r²SCAN run on AuNa₅O₄ (C2/m), 300 K finished: lattice thermal conductivity = 7.1 W/(m K), isotopically pure lattice thermal conductivity = 7.1 W/(m K), lattice thermal conductivity in 100 nm grains = 5.0 W/(m K), lattice thermal diffusivity = 2.9 mm²/s, isochoric heat capacity = 2.41 MJ/(m³ K), heat capacity weighted anharmonic linewidth percent of frequency = 2.0
r²SCAN run on Sm₄O₄Se₃ (Amm2) (remark: 4f levels left out) finished: computed least direct gap = 1.66 eV; vs experiment: band gap = 1.9 eV (diffuse reflectance)